[HSE06] 3R-copper(I) gallium oxide: theoretical band gap = 2.4 eV [measured: band gap = 2.55 eV (powder, optical absorption)]